Crystal; Symmetry; Case; expt.; Functional; Remark; Result
wurtzite-derived beryllium silicon nitride; -; -; -; GW (G₀W₀@HSE06); -; "calculated largest energy gap near the Fermi level 7.031 eV; calculated E_gap (HOMO-LUMO) 7.031 eV"
GaAl3Sb4; Pmm2; neutral Ga-on-Al antisite (site 1 of 2), 32-atom cell; -; HSE06; -; "calculated largest energy gap near the Fermi level 1.368 eV; calculated E_gap (HOMO-LUMO) 1.368 eV"
Zn2SeTe; P3m1; -; ZnSe0.5Te0.5 (alloy, F-43m): band gap 2.12 eV; PBE0; -; "calculated largest energy gap near the Fermi level 2.185 eV; calculated E_gap (HOMO-LUMO) 2.185 eV"
W3MoSe3Te5; Cm; -; -; TASK; -; "calculated largest energy gap near the Fermi level 1.075 eV; calculated E_gap (HOMO-LUMO) 1.075 eV"
Ra2ZrO4; I4/mmm; neutral Zr vacancy, 35-atom cell; -; r²SCAN; -; "calculated largest energy gap near the Fermi level 3.514 eV; calculated E_gap (HOMO-LUMO) 0.000 eV"
Ba2ZrSnO6; Fm-3m; selenium substituting for oxygen, 1 of 24 replaced; undoped BaZr0.5Sn0.5O3 (alloy, Pm-3m): band gap 4.2 eV (UV-vis diffuse reflectance at room temperature); GW (G₀W₀@r2SCAN); -; "calculated largest energy gap near the Fermi level 5.239 eV; calculated E_gap (HOMO-LUMO) 5.239 eV"
epsilon-InSe; P-6m2; Zr substituting for In (site 1 of 2), 1 in 16; undoped InSe (P-6m2): band gap 1.31 eV (4 K, near-band-edge photoluminescence peak); HSE06+D3(BJ); doubtful: the moment doesn't fit the electron count, so bands are partly filled on this k-mesh; "calculated largest energy gap near the Fermi level 0.826 eV; calculated E_gap (HOMO-LUMO) 0.000 eV; cell spin magnetic moment 0.500 μ_B; largest atomic spin magnetic moment 0.274 μ_B"
MgGeNb2O8; Cm; neutral oxygen vacancy defect (site 4 of 8), 36-site supercell; -; r²SCAN; -; "calculated largest energy gap near the Fermi level 2.688 eV; calculated E_gap (HOMO-LUMO) 0.880 eV"
SrCaO4; C2; La substituting for Ca, 1 in 9; -; HSE06; -; "calculated largest energy gap near the Fermi level 3.212 eV; calculated E_gap (HOMO-LUMO) 3.212 eV; cell spin magnetic moment 1 μ_B; largest atomic spin magnetic moment 0.544 μ_B"
Mg2YBiO6; R3; -; -; v2-sregTM; -; "calculated largest energy gap near the Fermi level 3.234 eV; calculated E_gap (HOMO-LUMO) 2.101 eV"
Zn7SeTe6; R3m; arsenic substituting for tellurium (site 4 of 6), 1 of 18 replaced; -; HSE06; -; "calculated largest energy gap near the Fermi level 1.542 eV; calculated E_gap (HOMO-LUMO) 0.000 eV"
beta-PbO; Pbcm; Hf substituting for Pb, 1 in 16; undoped PbO (Pbcm): band gap 2.7 eV (at an unstated temperature); r2SCAN+rVV10+SOC; -; "calculated largest energy gap near the Fermi level 1.533 eV; calculated E_gap (HOMO-LUMO) 0.472 eV"
Na2LiIrCl6; R3; neutral Cu interstitial, 40-atom cell; -; PBEsol; -; "calculated largest energy gap near the Fermi level 1.728 eV; calculated E_gap (HOMO-LUMO) 0.000 eV"
Cu3As2O8; P-1; -; -; HSE06; not the ground state; "calculated largest energy gap near the Fermi level 3.337 eV; calculated E_gap (HOMO-LUMO) 3.337 eV; largest atomic spin magnetic moment 0.788 μ_B"
zinc orthosilicate-II; -; selenium substituting for zinc, 1 of 12 replaced; undoped Zn2SiO4 (willemite, R-3): band gap 5.4 eV; TASK; -; "calculated largest energy gap near the Fermi level 2.953 eV; calculated E_gap (HOMO-LUMO) 2.953 eV"
wurtz-kesterite Li2ZnSnS4; -; gold substituting for zinc, with 25% gold; undoped Li2ZnSnS4 (Pc): band gap 2.87 eV (powder, diffuse reflectance); HSE06; -; "calculated largest energy gap near the Fermi level 1.811 eV; calculated E_gap (HOMO-LUMO) 1.063 eV; cell spin magnetic moment 1 μ_B; largest atomic spin magnetic moment 0.309 μ_B"
ZnSiSb2; I-42d; arsenic substituting for antimony, 1 of 32 replaced; -; HSE06; -; "calculated largest energy gap near the Fermi level 1.113 eV; calculated E_gap (HOMO-LUMO) 1.113 eV"
In3GaSe3S; -; neutral selenium vacancy defect (site 3 of 3) in a sheet, 32-site supercell; -; HSE06; -; "calculated largest energy gap near the Fermi level 1.740 eV; calculated E_gap (HOMO-LUMO) 1.740 eV"
rhombohedral perovskite BiAlO3; -; phosphorus substituting for aluminum, with 7.14% phosphorus; -; r²SCAN; -; "calculated largest energy gap near the Fermi level 3.164 eV; calculated E_gap (HOMO-LUMO) 0.000 eV"
LaAuS2; Pbcm; neutral lanthanum vacancy defect, 32-site supercell; -; HSE06; -; "calculated largest energy gap near the Fermi level 1.850 eV; calculated E_gap (HOMO-LUMO) 0.000 eV"
tetragonal silicon(IV) sulfide; I-42d; selenium substituting for silicon, 1 of 8 replaced; -; MGGAC; -; "calculated largest energy gap near the Fermi level 1.233 eV; calculated E_gap (HOMO-LUMO) 1.012 eV"
beta-trilithium tantalate; -; sulfur substituting for oxygen (site 4 of 4), 1 of 16 replaced; undoped Li3TaO4 (C2/c): smallest direct gap 4.85 eV (diffuse reflectance); PBEsol; -; "calculated largest energy gap near the Fermi level 3.030 eV; calculated E_gap (HOMO-LUMO) 3.030 eV"
β-ZnP2; P21/c; Au substituting for P (site 4 of 4), 1 in 16; undoped ZnP2 (P21/c): band gap 1.6 eV (a direct gap, at an unstated temperature, from exciton absorption spectra); HSE06; -; "calculated largest energy gap near the Fermi level 0.543 eV; calculated E_gap (HOMO-LUMO) 0.543 eV"
scheelite-type yttrium vanadate; -; -; YVO4 (I41/amd): band gap 3.5 eV; r2SCAN+rVV10; -; "calculated largest energy gap near the Fermi level 3.085 eV; calculated E_gap (HOMO-LUMO) 3.085 eV"
CdGa4P4S; Cm; mercury substituting for gallium (site 2 of 4), 1 of 12 replaced; -; HSE06; -; "calculated largest energy gap near the Fermi level 1.716 eV; calculated E_gap (HOMO-LUMO) 0.000 eV"
LaScGe2O7; C2; neutral oxygen self-interstitial, 33-site supercell; -; HSE06; -; "calculated largest energy gap near the Fermi level 5.221 eV; calculated E_gap (HOMO-LUMO) 5.221 eV"
Cd9Hg6Te2Se13; Cm; dopants far apart; -; HSEsol; -; "calculated largest energy gap near the Fermi level 0.610 eV; calculated E_gap (HOMO-LUMO) 0.610 eV"
TiVRhGa; F-43m; silver substituting for rhodium, 1 of 8 replaced; -; HISS; -; "calculated largest energy gap near the Fermi level 0.912 eV; calculated E_gap (HOMO-LUMO) 0.912 eV; cell spin magnetic moment 26 μ_B; largest atomic spin magnetic moment 2.642 μ_B"
alpha-cadmium diphosphide; -; -; CdP2 (P43212): band gap 2.06 eV (single crystal, 300 K); RS-DDH; -; "calculated largest energy gap near the Fermi level 2.120 eV; calculated E_gap (HOMO-LUMO) 2.120 eV"
CaY2O4; Fd-3m; lead substituting for yttrium, 1 of 16 replaced; -; r2SCANh; -; "calculated largest energy gap near the Fermi level 2.735 eV; calculated E_gap (HOMO-LUMO) 1.042 eV; cell spin magnetic moment 1 μ_B; largest atomic spin magnetic moment 0.212 μ_B"
Ga6Te4SeS; -; two-dimensional structure; -; HSE06; -; "calculated largest energy gap near the Fermi level 2.334 eV; calculated E_gap (HOMO-LUMO) 2.334 eV"
KInBr3; P-3; gallium substituting for indium (site 2 of 2), 1 of 8 replaced; -; PBEsol; -; "calculated largest energy gap near the Fermi level 2.332 eV; calculated E_gap (HOMO-LUMO) 2.332 eV"